1. CdInAlO$_4$ (space group R3m, #160): PBEsol reciprocal of the direction-averaged inverse hole effective mass 2.627 m_0, Hill-averaged shear modulus G$_H$ 39.20 GPa, VRH-averaged elastic modulus E 108.8 GPa, C$_{11}$ 218.3 GPa, C$_{12}$ 120.5 GPa
2. MgAl2GeN4 (space group I-4): r2SCAN (remark: doubtful) reciprocal of the direction-averaged inverse hole effective mass 1.523 m_0
3. Li2O (space group Fm-3m): RPBE reciprocal of the direction-averaged inverse hole effective mass 1.379 m_0
4. wurtzite boron phosphide: GFN1-xTB (tight binding) reciprocal of the direction-averaged inverse hole effective mass 0.293 m_0
5. GaInBP3 (space group P3m1): LAK reciprocal of the direction-averaged inverse hole effective mass 0.298 m_0
6. Zn$_2$STe (space group P$\bar{4}$m2, #115), under biaxial strain of +3.6% in the (001) plane, other dimensions fixed: optB86b-vdW reciprocal of the direction-averaged inverse hole effective mass 0.216 m_0
7. stishovite (SiO2) (space group P42/mnm), at 4 GPa: PBEsol reciprocal of the direction-averaged inverse hole effective mass 1.212 m_0, Hill-averaged shear modulus G$_H$ 215.4 GPa, VRH-averaged elastic modulus E 525.5 GPa, C$_{11}$ 443.8 GPa, C$_{12}$ 225.2 GPa; vs experiment: SiO2 (P42/mnm) at ambient pressure: Young's modulus 536.2 GPa (single crystal, Hill average of measured single-crystal constants); SiO2 (stishovite (rutile structure), P42/mnm) at ambient pressure: C11 453 GPa (298 K), C12 211 GPa (298 K); SiO2 (stishovite, P42/mnm) at ambient pressure: shear modulus 220 GPa (298 K, Voigt-Reuss-Hill average)
8. layered lithium cobalt oxide (space group R$\bar{3}$m, #166), 15 GPa: PBEsol (remark: doubtful) reciprocal of the direction-averaged inverse hole effective mass 3.022 m_0
9. BeCdSSe (space group P3m1, #156): revPBE reciprocal of the direction-averaged inverse hole effective mass 0.404 m_0
10. K2PdBr4 (space group P4/mmm): r2SCAN (remark: doubtful) reciprocal of the direction-averaged inverse hole effective mass 3.553 m_0
11. BaMg2Sb2 (space group P-3m1): rev-vdW-DF2 reciprocal of the direction-averaged inverse hole effective mass 0.186 m_0
12. HfSiC2 (space group P3m1): PBEsol reciprocal of the direction-averaged inverse hole effective mass 0.896 m_0, Hill-averaged shear modulus G$_H$ 63.33 GPa, VRH-averaged elastic modulus E 169.2 GPa, C$_{11}$ 289.3 GPa, C$_{12}$ 101.2 GPa